DFT results

When Li3NbS3Te (space group R3m) is calculated with GLLB-SC, the calculated min. direct gap is 3.851 eV.
When CdI2-type HfSe2 (-2.4% biaxial strain parallel to (0001)) is calculated with TASK, the calculated min. direct gap is 2.217 eV. In experiments on unstrained HfSe2 (1T, P-3m1), the smallest direct gap is 2.02 eV (reflectivity).